Computed values

With GW (G0W0 from PBE), we obtain for 3C-AlN a calculated E_g (direct) of 5.424 eV. Measurements on AlN (F-43m) find a smallest direct gap of 5.93 eV (film, spectroscopic ellipsometry).
With HSE06@PBE, we obtain for Mg3ZnO4 (Pm-3m) a calculated E_g (direct) of 5.170 eV.
Calculations on SrMgOS (R3m) (under an applied pressure of 12 GPa) with LAK yield a calculated E_g (direct) of 3.494 eV.
With DFT (PBE), we obtain for HfSi6C7 (R3m) a calculated E_g (direct) of 1.285 eV.